DFT results

crystal; space group; system; method; remark; result; experiment
GeSi₉; No. 8; neutral silicon monovacancy (site 9 of 9), supercell of 30 atoms; DFT-PBEsol; -; "mean radial shift ⟨Δr⟩ of the defect's first neighbours (negative if inward) -0.329 angstrom; maximum change in position of a host atom 0.457 angstrom"; -
covellite CuS; -; neutral sulfur monovacancy (5-fold site), 36-atom supercell, Cu-rich conditions; DFT (LDA); doubtful: it includes the strain energy of another functional's geometry; E_f 3.26 eV; -
HfWN₂; No. 187; chromium substitutional on tungsten, 1/9 substitution; PET-OMat-S (machine-learned potential); -; substitution energy 0.15 eV; -
WGeSi; No. 107; (110) facet, 13.9 Å slab; MACE-MPA-0 (machine-learned potential); -; surface energy 1.49 J m⁻²; -
FeCoNi; C2/m; -; PET-OMat-S (machine-learned potential); -; formation energy per atom -0.01 eV/atom; -
Mg2TiGeO6; R3; neutral Ti interstitial, 40-atom cell; mBJ; -; "M_tot per cell 2 μ_B; maximum site-projected spin moment 0.611 μ_B"; -
orthorhombic GeSe; -; -; DFT-PBE; doubtful; hole effective mass mh* harmonically averaged over directions 0.317 mₑ; -
Al2SeS; P-3m1; sheet, 1 layer; PBE+D3(BJ); -; formation energy per atom -0.73 eV/atom; -
Mo₄S₄Se₃Te; No. 156; neutral selenium monovacancy (site 1 of 3), supercell of 36 atoms; PBE+D3(BJ); -; maximum site-projected spin moment 0.000 μ_B; -
Co₃Ag; No. 59; (100) facet, 4.1 Å slab; DFT-PBEsol; -; E_vac − EF 4.94 eV; -
Zn₃S₂Se; No. 4; arsenic substitutional on sulfur (site 1 of 2), 1/8 substitution; PET-OMat-S (machine-learned potential); -; substitution energy 2.12 eV; -
MoWSe4; P-3m1; Sb substituting for Mo, 16.7% Sb; PBE+D3(BJ); doubtful; "M_tot per cell 0.360 μ_B; maximum site-projected spin moment 0.132 μ_B"; -
Ga3AsBi2; Cm; neutral Ga-on-As antisite, 30-atom cell; DFT-PBEsol; -; "mean radial shift ⟨Δr⟩ of the defect's first neighbours (negative if inward) -0.029 angstrom; maximum change in position of a host atom 0.117 angstrom"; -
TaSnS₂Se₂; No. 6; isolated sheet, number of layers: 2; r2SCAN+D3(BJ); -; energy of cleavage 0.34 J m⁻²; -
HfZrO4; P21/m; (010) surface, 5.4 Å film; PET-MAD-S 1.6 (machine-learned potential); doubtful: the cell's symmetry or starting geometry may have kept it from a lower structure; surface energy 1.93 J m⁻²; -
LaIrP; I41md; (110) surface, 5.8 Å film; DFT-PBEsol; -; electronic density of states near the Fermi level (within about 0.2 eV) 0.483 states/eV per atom; -
zinc blende GeC; -; -; DFT-PBEsol; -; "shear modulus (VRH average) 152.7 GPa; VRH Young's modulus 359.6 GPa; c11 328.8 GPa; c12 114.5 GPa; c44 193.5 GPa; maximum zone-centre vibrational frequency of the computational cell 747.0 cm-1"; -
CuAuSn; No. 139; (001) facet, 19.2 Å slab; DFT (LDA); doubtful; electronic density of states near the Fermi level (within about 0.2 eV) 0.343 states/eV per atom; -
Mg₂CdZnO₄; No. 6; neutral magnesium monovacancy (site 2 of 2), biaxially strained by +0.8% in the (001) plane (ordered-cell indices), supercell of 32 atoms; DFT-PBEsol; -; "M_tot per cell 1.968 μ_B; maximum site-projected spin moment 0.302 μ_B"; -
Ge2Sn3SiN8; Pm; C substituting for N (site 3 of 8), 12.5% C; DFT-r2SCAN; -; "calculated largest energy gap near the Fermi level 0.625 eV; calculated HOMO-LUMO energy gap ΔEHL 0.625 eV"; -
Ti₂CuAl; No. 47; (110) facet, 9.2 Å slab; DFT (LDA); doubtful: it includes the strain energy of another functional's geometry; surface energy 1.99 J m⁻²; -
Fe₃Ni₂; No. 12; -; EAM (force field); -; softest optical mode frequency at q = 0 (negative if unstable) 93.90 cm-1; -
Ti₂TaMoSe₈; No. 25; hafnium substitutional on titanium (site 1 of 2), 1/4 substitution; rev-vdW-DF2; -; electronic density of states near the Fermi level (within about 0.4 eV) 0.512 states/eV per atom; -
W2GeSi3; Amm2; (010) surface, 9.2 Å film; DFT-PBE; -; "average nearest-neighbor distance 2.541 angstrom; slab thickness between the outermost nuclei 7.517 angstrom; min. internuclear distance 2.493 angstrom"; -
24H-CdI₂; -; isolated sheet, number of layers: 4; optB88-vdW; -; ionization potential (IP) 6.49 eV; -
alpha-quartz GeO2; P3121; neutral Ge vacancy, 27-atom cell; DFT (LDA); -; "calculated largest energy gap near the Fermi level 1.620 eV; calculated HOMO-LUMO energy gap ΔEHL 0.104 eV"; undoped GeO2 (hexagonal, quartz type, P3121): band gap = 6.6 eV
B2 NiAl; -; -; MEAM (force field); -; "shear modulus (VRH average) 72.36 GPa; VRH Young's modulus 188.5 GPa; c11 202.0 GPa; c12 137.2 GPa; c44 122.8 GPa; polycrystalline Poisson's ratio ν (Hill average) 0.302"; shear modulus = 71.5 GPa (polycrystal, 295 K), Young's modulus = 206 GPa (B2), C11 = 204.6 GPa (single crystal), C12 = 143.2 GPa (single crystal), C44 = 112.1 GPa (single crystal), Poisson's ratio = 0.307
Sr₈Pt₃Au₅As₈; No. 38; -; DFT-PBE; -; calculated bandgap 0.00 eV; -
SrCu2O3; Cmmm; (100) surface, 5.9 Å film; DFT-PBEsol; -; surface energy 0.96 J m⁻²; -
Zr₃TiO₈; No. 121; -; DFT-PBEsol; -; "direction-averaged optical dielectric constant 5.796; isotropically averaged refractive index n(λ → ∞) 2.408; birefringence (ne − no) -0.146"; -
MoPtNi; No. 44; -; DFT-PBEsol; -; formation energy per atom -0.27 eV/atom; -
FeSe; -; arsenic substitutional on selenium in a sheet, 5.56% As-doped; DFT-PBE; doubtful; electronic density of states near the Fermi level (within about 0.4 eV) 0.794 states/eV per atom; -